Simulation summary

According to PET-OMAD-S (machine-learned potential), a 2D form of NbWS4 has an in-plane ⟨Y2D⟩ of 93.33 N/m.
At the HSE06 level, WMoS4 (space group P-6m2) shows a calculated band gap Eg of 1.34 eV. When WMoS4 (alloy, P63/mmc) is measured, the band gap is 1.4 eV (photoluminescence at ambient conditions).
According to rSCAN, CsSrBr3 (space group #62) has a calculated direct band gap of 5.392 eV.
At the PBEsol level, CaPb3 (space group #221) shows a V/N of 28.8 Å³ per atom. Experiment gives it a volume of 29.25 Å³/atom (diffraction).
According to RPBE, the (100) surface of h-TiAl2 (5.9 Å thin film) (remark: doubtful: it includes the strain energy of another functional's geometry) has a surface energy γ of 1.60 J/m^2.
At the PBEsol level, In4AlP2As3 (space group #8) shows a harmonic mean of the directional hole effective masses of 0.072 mₑ.
At the LDA level, the (010) surface of ordered Co2Si0.5Ge0.5 (space group #11) (3.7 Å thin film) shows a DOS within ~0.2 eV of EF of 1.306 states/eV per atom, a degree of spin polarisation around EF of -51.52 % and a max. atomic spin moment ms of 1.277 Bohr magnetons.
According to LDA, BaSrMoO4 (space group I4mm) has a V/N of 14.2 Å³ per atom.
According to SevenNet-l3i5 (machine-learned potential), ScIn3O6 (space group #146) has a C44 of 60.58 GPa, a ν_VRH of 0.326, a longitudinal wave velocity of the polycrystalline aggregate of 6.171 km/s, a polycrystalline shear wave velocity of 3.133 km/s and a θD from the mean sound velocity of 445.3 K.
At the LDA level, the (100) surface of HfWO4 (space group #65) (13.5 Å thin film) shows a work function φ of 5.04 eV.
At the PBEsol level, MgZnBi4O12 (space group #6) shows a polycrystalline shear wave velocity of 2.516 km/s and a θD from the mean sound velocity of 351.5 K.
According to PET-MAD-S 1.6 (machine-learned potential), a neutral Se-on-Te antisite defect in Hf2SSe2Te (space group #156) (24-atom supercell, elemental reference states) (remark: doubtful: it includes the strain energy of another functional's geometry) has a ΔEf of -0.99 eV.
According to PBEsol, a Bi-for-Sb substitution in Hf4CoIr3Sb4 (space group #215) (1 out of 8) has a substitution energy of 1.00 eV.
According to PBEsol, Ti substituting for Y in YRu3B2 (space group P6/mmm) (1 in 6) has a DOS within ~0.4 eV of EF of 0.636 states/eV per atom.
At the PBE level, HfTaV4 (space group F-43m) (remark: doubtful) shows a DOS within ~0.4 eV of EF of 1.493 states/eV per atom.
At the r²SCAN level, Sr2VTaO6 (space group #123) (remark: doubtful: it includes the strain energy of another functional's geometry) shows a heat of formation of -3.22 eV atom⁻¹.
According to r²SCAN+rVV10, a neutral Nb-on-Ta antisite defect in Ta2NbSi6 (space group #21) (36-atom supercell, elemental reference states) (remark: doubtful: it includes the strain energy of another functional's geometry) has a ΔEf of -0.23 eV.
According to PBEsol, the (100) surface of anatase (TiO2) (3.8 Å thin film) has a surface energy γ of 0.58 J/m^2. Experimentally, TiO2 (anatase, I41/amd) has a mean surface energy of 0.7 J/m².
At the MACE-MPA-0 (machine-learned potential) level, the (11-20) surface of AgInSe2 (space group #156) (6.4 Å thin film) shows a surface energy γ of 0.19 J/m^2.
At the PBE level, HgZnSSe (space group #156) shows a V/N of 25.2 Å³ per atom.
At the HSE06@PBE level, the (110) surface of rocksalt LiCl (19.7 Å thin film) shows an ionization potential of 7.70 eV.
At the PBE level, the (100) surface of α-WSi2 (8.1 Å thin film) shows a nearest-neighbor distance averaged over all atoms of 2.564 Å, a slab thickness between the outermost nuclei of 6.394 Å and a min. internuclear distance of 2.525 Å.
According to WC, the (11-20) surface of PbSnSTe (space group #160) (8.6 Å thin film) has an E_vac − E_CBM of 3.70 eV.
According to PBEsol, the (11-20) surface of Hf2PtNiGe2 (space group #160) (6.3 Å thin film) has a nearest-neighbor distance averaged over all atoms of 2.472 Å, a slab thickness between the outermost nuclei of 4.303 Å and a min. internuclear distance of 2.406 Å.